formula & symmetry & system & functional & remark & result & measured \\
\hline
ScMnFe2Co2 & Imm2 & - & LDA+SOC & - & magnetization M 1.71 Bohr magnetons per atom & - \\
VIrSn & F-43m & - & LDA & - & mean atomic volume 17.7 A^3/atom & - \\
Ti3Co2Cu & P4/mmm & ε_biax = -3% in the (001) plane & EAM (force field) & without LO-TO splitting & highest-frequency Γ mode without LO–TO splitting 287 cm-1 & - \\
ordered Sn0.0625Ge0.75Si0.1875 & P3m1 & +3% equibiaxial strain in (0001), other strain components zero & PBEsol & - & energy relative to the unstrained structure 21.05 meV per atom; average in-plane normal stress (+ tensile, − compressive) 4.507 GPa & - \\
WCo3Al2 & P4/mmm & - & HSE06 & - & electronic density of states near the Fermi level (within about 0.4 eV) 0.194 states/eV per atom & - \\
LiCa2NTe & P4/mmm & - & PBEsol & - & frequency of the lowest Γ-point optical mode (negative values denote imaginary frequencies) 107.5 cm-1 & - \\
Ca2AgZn & P4/mmm & - & HSE06 & doubtful & mean Fermi velocity ⟨vF⟩ 6.370 10⁵ m/s & - \\
SrCa2Ga & P4/mmm & - & HSE06 & - & frequency of the lowest Γ-point optical mode (negative values denote imaginary frequencies) 57.97 cm-1 & - \\
Mg2Rh2P & P4/mbm & - & PBEsol & - & electronic density of states near the Fermi level (within about 0.2 eV) 0.452 states/eV per atom & - \\
TlPF4 & C2 & - & r2SCAN & - & formation energy -2.26 eV per atom & - \\
NaK2I3 & P-3m1 & - & SCAN & doubtful: it includes the strain energy of another functional's geometry & formation energy -1.73 eV per atom & - \\
ordered NiTe0.25S0.75 & Pm & constrained to the Be4TeS3 lattice & r2SCAN+rVV10 & - & frequency of the lowest Γ-point optical mode (negative values denote imaginary frequencies) 73.63 cm-1 & - \\
AgRhS2 & R-3m & - & r2SCAN & - & mean atomic volume 19.3 A^3/atom & - \\
KCdSbCl6 & P312 & - & r2SCAN & - & formation energy -1.41 eV per atom & - \\
beryllium oxide & I4/m & - & HSE06 & - & calculated Eg 8.42 eV & BeO (P63mc): band gap = 10.6 eV \\
calcium fluoride & Fm-3m & +1% [110] uniaxial strain & r2SCAN & - & mean atomic volume 13.5 A^3/atom & unstrained CaF2 (Fm-3m): volume = 13.58 Å³/atom (diffraction) \\
delafossite silver aluminate & R-3m & at 3 GPa & HSE12 & - & calculated direct gap Eg,dir 4.559 eV & - \\
LiAg2Ga3O6 & C2/m & - & PBEsol & - & bulk modulus B 140 GPa & - \\
C & Fd-3m & +1.2% uniaxial strain along [111] & r2SCAN & - & frequency of the lowest Γ-point optical mode (negative values denote imaginary frequencies) 1287 cm-1; average electronic part of the relative permittivity 5.802; orientationally averaged refractive index in the long-wavelength limit 2.409; ne − no 0.034 & unstrained C (Fd-3m): electronic permittivity = 5.7; unstrained C (diamond, Fd-3m): refractive index = 2.417 (visible light); unstrained C (graphite, P63/mmc): size of the birefringence = 0.5 (single crystal) \\
ordered HfSi0.75Ge0.25 & Pm & - & PBEsol & - & mean atomic volume 16.9 A^3/atom & - \\
GaBr2I & P-1 & at 6 GPa & HSE06+D3 & - & calculated Eg 3.25 eV & - \\
NaZnAsO4 & I-4 & - & r2SCAN & - & formation energy -1.71 eV per atom & - \\
β-arsenic telluride & R-3m & ε_biax = +1.6% in the (0001) plane & BEEF-vdW & - & energy relative to the unstrained structure 3.334 meV per atom; average in-plane normal stress (+ tensile, − compressive) 1.091 GPa & - \\
InAl3PAs3 & Pmm2 & at 2 GPa & r2SCAN+D3(BJ)-ATM & without LO-TO splitting & highest-frequency Γ mode without LO–TO splitting 435 cm-1 & - \\